CeAg2K3Cl9 (space group P-3m1, #164) | r2SCAN+rVV10 | principal EFG component Vzz at the Ag site: 0.54 ×10²¹ V/m² | Ag quadrupolar asymmetry parameter ηQ: 0.00
GaTl3K2Br6 (space group C2/m, #12) | r2SCAN+rVV10 | VBM-referenced center of mass of the occupied Ga 4s partial DOS: -3.08 eV | Ga 4p orbital occupancy per atom: 0.9 | Br 4p orbital occupancy per atom: 5.5 | VBM-referenced center of mass of the occupied Br 4p partial DOS: -2.07 eV
Ca2Rb2CsBr7 (space group I4/mmm, #139) | r2SCAN+rVV10 | mean Bader atomic volume of cesium: 40.5 Å3 | mean Bader atomic volume of rubidium: 31.4 Å3 | mean Bader atomic volume of calcium: 13.0 Å3 | mean Bader atomic volume of bromine: 43.2 Å3
In2HgK2I6 (space group P-1, #2) | r2SCAN+rVV10 | shortest Hg–In distance: 2.70 angstrom | shortest In–I distance: 2.82 angstrom | shortest K–I distance: 3.54 angstrom
C21H15ClO2S (space group P-1) | r2SCAN+rVV10 | valence-band hole effective mass at an angle of 14° to c: 2.0 m_e | hole effective mass at 13 degrees from the direction perpendicular to the bc plane: 3.1 m_e | hole mass 10° off the (010) normal: 10 m_e
RbY(SeO4)2 (space group P-3) | DFT-r2SCAN | effective mass of electrons: 0.64 m_e
Al2CuO4 (space group I4_1/amd, #141) | r2SCAN+U | atomic volume: 9.3 Å³ per atom; vs experiment: Al2CuO4 (Fd-3m): volume 9.33 Å³/atom (diffraction)
AlNiY (space group Pbcm, #57) | DFT-r2SCAN | atomic volume: 18.2 Å³ per atom